First-principles data

GaBP₂ (R3m, No. 160), +1.6% (0001) biaxial strain, out-of-plane dimension fixed; r²SCAN+D3(BJ); electron effective mass: 0.33 m₀
Zr₂HfGeO₈ (Cm, No. 8), using the Zr₂TiGeO₈ cell parameters; PBEsol; calculated minimum direct band gap: 4.099 eV
SrCaHf₂O₆ (Imm2, No. 44); SevenNet-l3i5 (machine-learned potential); lowest zone-center optical phonon frequency (negative if imaginary): 51.21 cm-1
Hf₂ZrCN (R3m, No. 160); PET-MAD-S 1.6 (machine-learned potential); volume per atom: 14.7 A^3/atom
Pt2Mo-type VNi2 (Immm), -3% uniaxial strain along [010], other dimensions held; optB88-vdW; average DOS within approximately ±0.2 eV of the Fermi level: 0.829 states/eV per atom; Fermi velocity averaged over the Fermi surface: 3.535 10⁵ m/s
MgPbF₆ (P4/mmm, No. 123), at 3 gigapascals; r2SCAN; ΔV/V: -4.121 %
indium monoiodide (InI) (Cmcm, No. 63), at 3 gigapascals; r2SCAN; a-axis lattice constant: 4.732 angstrom; cell parameter along the b axis: 12.31 angstrom; cell length c: 4.555 angstrom; density: 6.050 g/cm^3; avg. NN distance r_NN: 3.167 angstrom; distance from iodine to the closest atom in its first coordination shell: 3.167 angstrom; vs expt.: InI (Cmcm): a = 4.75, b = 12.76, c = 4.91 Å (diffraction, on the paper's own axes); InI (orthorhombic, Cmcm) at ambient pressure: density 5.32 g/cm³ (298 K)
Hf₂Au₃Al₃ (Amm2, No. 38); LAK; calculated E_g: 0.00 eV
CdSn₂O₃ (P2₁/m, No. 11), using the PbSn₂O₃ cell parameters; PBEsol; average DOS within approximately ±0.4 eV of the Fermi level: 0.156 states/eV per atom
Mo2S3Se (R3m), -2% biaxial strain in the (0001) plane; PBE+D3(BJ); a-axis lattice constant: 3.120 angstrom; cell length c: 36.79 angstrom; density: 5.894 g/cm^3; avg. NN distance r_NN: 2.409 angstrom; distance from sulfur to the closest atom in its first coordination shell: 2.383 angstrom; maximum distance from S to its first-shell neighbors: 2.394 angstrom
Cd₅ZnSSe₅ (Cm, No. 8), -1.2% [010] uniaxial strain; PBE; calculated minimum direct band gap: 0.553 eV
ZnIn₂GeO₆ (P-6m2, No. 187); PBE (remark: without LO-TO splitting); top zone-centre optical mode: 708 cm-1